compound	space group	functional	remark	calculated Eg [eV]	lab value
Hf3Ru4Ga	Pmmm	r²SCAN	-	0.00	-
SbI2Br3Cl6	C2/m	r2SCAN+rVV10	-	1.70	-
NbCu2Zn	P4/mmm	r²SCAN	-	0.00	-
Pr2Mn2O3Se2	I4/mmm	HSE	4f levels left out	2.49	-
TlScS2	P6_3/mmc	GW (G0W0 from r2SCAN)	-	1.82	band gap = 1.51 eV (optical)
Ca4Ag2Au	R-3m	r²SCAN	-	0.00	-
Sc2O2Se	I4/mmm	HSE	-	1.91	-
NiMn2O8	P-3	GW (G0W0 from r2SCAN)	-	2.27	-
Cs3La2SmS6	C2/m	HSE	4f levels left out	3.22	-
Cs2KCuCl6	Fm-3m	r2SCAN+rVV10	-	0.94	-
KBe2P3O10	C2/c	r²SCAN	-	6.46	-
Ba4Au3Ga	Pmm2	r²SCAN	-	0.00	-
LiBaTmCl6	P-31c	HSE	4f levels left out	6.93	-
Ba7Pd2In2	Cmmm	r²SCAN	-	0.00	-
TiRhAs	P-62m	HSE	-	0.00	-
CsK2Ga9	I-4m2	HSE	-	0.39	-
LaGe3	P6_3/mmc	r²SCAN	-	0.00	-
Li2YInS4	P2/m	HSE	-	2.29	-
BaPrSn2S6	Pmc2_1	HSE	4f levels left out	0.97	-
Ca2ZnBiN	P4/mmm	HSE	-	0.00	-
La2Bi7O14	P1	HSE	-	1.13	-
YRhPtSi2	I-4m2	HSE	-	0.00	-
C11H13NO3	P-1	HSE	-	3.97	-
Ca6Ag2NS	P2_1/c	r2SCAN+rVV10	-	0.00	-
KFeScS3	P2_1/m	HSE	-	1.72	-
SrRhGeH	P4/nmm	HSE	-	0.00	-
Ba2AgTe	Cmcm	HSE	-	0.00	-
Sc4Ag3In2	C2/m	r²SCAN	-	0.00	-
BaCe(PO4)2	C2	r²SCAN	-	1.66	-
Tl2AgI3	R-3	r2SCAN+rVV10	-	2.61	-
cubic antiperovskite Ba3SbN	-	HSE	-	0.49	-
GeBr4	P21/c	r2SCAN+rVV10	-	3.36	-